| formula | space group | case | functional | remark | result | experiment |
|---|---|---|---|---|---|---|
| FeCo9 | No. 187 | at 1.5 GPa | EAM (force field) | - | volume per atom 11.1 A^3/atom | - |
| Hf2TiN3 | No. 164 | -1.5% biaxial strain in the (0001) plane | vdW-DF-cx | - | calculated electronic band gap 0.00 eV | - |
| SiPb | No. 186 | - | PBEsol | doubtful | DOS within ~0.2 eV of EF 0.082 states/eV per atom | - |
| KYS2 | No. 166 | - | r2SCAN | - | volume per atom 25.9 A^3/atom | volume 25.54 Å³/atom (293 K, diffraction) |
| cubic CsTlCl3 | Fm-3m | - | PBEsol+D3 | - | directionally averaged hole effective mass (harmonic mean) 0.488 m_e | - |
| HMnO2 | No. 14 | +3% uniaxial strain along [100], other dimensions held | LDA | - | mean nearest-neighbor separation 1.363 angstrom; shortest O–X distance (X in the first shell) 1.097 angstrom; longest O–neighbour distance in the first coordination sphere 1.361 angstrom | - |
| NiPt | No. 221 | on the lattice of NiAl | PBEsol | - | DOS within ~0.2 eV of EF 1.518 states/eV per atom; mean Fermi speed 3.369 10⁵ m/s; elastic constant C11 321.1 GPa; elastic constant C12 413.5 GPa; elastic constant C44 218.6 GPa; highest spin magnetic moment among all atomic sites 0.000 μ_B | unstrained Ni0.5Pt0.5 (alloy, Fm-3m): ordered moment 0.28 μB (for Ni, magnetic diffuse neutron scattering) |
| HgIn | No. 187 | - | r2SCAN | without LO-TO splitting | highest phonon wavenumber at q = 0 (without LO–TO splitting) 105 cm⁻¹ | - |
| SrGa2As2 | No. 14 | - | PBEsol | - | directionally averaged hole effective mass (harmonic mean) 0.559 m_e | - |
| VMoS4 | No. 187 | - | PBE | - | calculated electronic band gap 0.00 eV | - |
| Hf3ZrO8 | No. 1 | - | PBE | - | transverse elastic wave velocity in the polycrystal 3.348 km/s; Debye temperature from elastic constants 492.4 K | - |
| NbMo2CrN4 | No. 10 | +2.25% uniaxial strain along [100], other dimensions held | PBEsol | - | spin polarisation near the Fermi level -6.38 %; energy relative to the unstrained structure 7.900 meV/atom; tension-positive uniaxial stress 11.84 GPa | - |
| rock-salt HgTe | - | - | LDA | - | volume per atom 26.5 A^3/atom | HgTe (F-43m): volume 34.01 Å³/atom (diffraction) |
| LaNdCrO4 | No. 107 | - | PBEsol | - | net spin moment 1.00 Bohr magnetons per atom | - |
| Mn7Co5O16 | No. 5 | - | r2SCAN | - | net spin moment 0.07 Bohr magnetons per atom | - |
| InAl2BP4 | No. 160 | - | PET-MAD-S 1.6 (machine-learned potential) | - | volume per atom 19.5 A^3/atom | - |